Simulation summary

Q: What does BLYP give for fcc Ir [Fm-3m]?
A: The elastic stiffness c44 is 208.7 GPa, the Voigt-Reuss-Hill Poisson ratio ν_VRH is 0.246, the polycrystalline P-wave velocity is 5.084 km/s, the isotropic aggregate VS is 2.952 km/s and the elastic-constant Debye temperature TD is 393.5 K.
Experimentally, it has a C44 of 256 GPa (fcc, 298 K), a Poisson's ratio of 0.26, a longitudinal speed of sound of 5285 m/s (polycrystal, 293 K), a transverse speed of sound of 3.05 km/s (fcc) and a Debye temperature of 420 K (calorimetric, fit of specific heat).

Task: estimate the r²SCAN result for rock-salt HfN.
Answer: elastic stiffness c44 122.6 GPa, Voigt-Reuss-Hill Poisson ratio ν_VRH 0.259, polycrystalline P-wave velocity 6.028 km/s, isotropic aggregate VS 3.440 km/s and elastic-constant Debye temperature TD 503.0 K
As measured, it has a C44 of 150 GPa (rock salt), a Poisson's ratio of 0.25 (cubic) and a Debye temperature of 291 K (NaCl type, 298 K, diffraction, X-ray Debye-Waller factors).